Computed values

compound, symmetry, theory, remark, E_f [eV/atom], experiment
Fe4Co3PtNi2, P4mm, r²SCAN, -, -0.1, -
ZrWN2, P-6, HSE, doubtful: it includes the strain energy of another functional's geometry, -1.1, -
LaRuGe, P4/nmm, PET-OMat-S (machine-learned potential), -, -0.7, -
Cd3ZnS3Te, Cm, r²SCAN, -, -0.7, -
monoclinic ZnAs2, -, GGA-PBEsol, -, -0.1, formation enthalpy = -73.61 kJ/mol (emf of a molten-salt cell)
NaCl-type PuBi, -, GGA-PBEsol, not the ground state; doubtful, -0.5, "formation enthalpy = -117 kJ/mol, or -0.60631 eV/atom (298 K)"
Ta2NbP, Cmcm, r²SCAN, -, -0.7, -
Ta4Mo3, P6/mmm, r²SCAN+SOC, -, 0.0, -